Simulation summary

| crystal | space group | case | functional | remark | largest local magnetic moment (spin contribution) [μ_B] | experiment |
|---|---|---|---|---|---|---|
| LiH2N | C2 | neutral hydrogen vacancy (site 2 of 2), 32-atom cell | r2SCAN | doubtful: two programs disagree under PBEsol | 0.596 | - |
| CoV2O6 | C2/m | - | PBE | - | 2.406 | ordered moment = 4.77 μB (for Co, including a large orbital part, at 4 K, by neutron diffraction, on a powder) |
| NiO | R-3m | - | PBE | - | 1.404 | ordered moment = 1.8 μB (NaCl type, rhombohedrally distorted, for Ni) |
| K2Sb2ZrS6 | P-3 | neutral antimony vacancy, 33-atom cell | r2SCAN | - | 0.040 | - |